Sn, (110) film, about 12 Å thick, with Ge for the outermost Sn by GGA-PBEsol → vacuum work function 4.7 eV
hcp aluminium (space group P63/mmc, hexagonal), (11-20)-oriented surface, 8.5 Å film by DFT-LDA → vacuum work function 4.1 eV; vs expt.: Al (Fm-3m): work function 4.28 eV (clean metal electrode)
PtTe2 (platinum ditelluride), P replacing Te in a sheet, 12.5% P by GGA-PBE (remark: doubtful) → vacuum work function 4.5 eV
AuCdSn2 (space group P-3m1), (10-10) surface, 7.8 Å film by GGA-PBE → vacuum work function 4.1 eV
NbWGe2Si2 (space group Cm, monoclinic), (0 1 0)-oriented surface, 8.2 Å film by r²SCAN+rVV10 → vacuum work function 4.8 eV
CaSn (space group Cmcm), (010) surface, 11.3 Å film by DFT-LDA → vacuum work function 2.7 eV
PtBi2 (platinum dibismuthide) (space group I4/mmm, tetragonal), (1 0 0)-oriented surface, 10.2 Å film by GGA-PBE → vacuum work function 4.4 eV
Ca2N (calcium subnitride) (space group R-3m, rhombohedral), (11-20)-oriented surface, 5.3 Å film by GGA-PBEsol → vacuum work function 2.4 eV; vs expt.: Ca2N (R-3m): work function 3.5 eV (photoemission)
tetragonal tungsten silicide, (1 1 0)-oriented surface, 11.3 Å film by GGA-PBEsol → vacuum work function 4.4 eV; vs expt.: WSi2 (I4/mmm): work function 4.62 eV
D023 hafnium trialuminide, (1 0 0)-oriented surface, 3.9 Å film by GGA-PBE → vacuum work function 4.1 eV
MgZr2TiBi2 (space group Immm, orthorhombic), (1 0 0)-oriented surface, 4.2 Å film by DFT-LDA → vacuum work function 3.5 eV
alpha-molybdenum diboride, (11-20)-oriented surface, 13.6 Å film by r²SCAN+rVV10 → vacuum work function 5.3 eV